First-principles data

Within LDA+U, EuC2 (space group I4/mmm) is found to have a total magnetic moment per atom of 2.27 μB per atom. Measurements on EuC2 (C2/c) find a saturation moment per atom of 2.233 μB (ceramic, 2.5 K, vibrating sample magnetometry up to 14 T).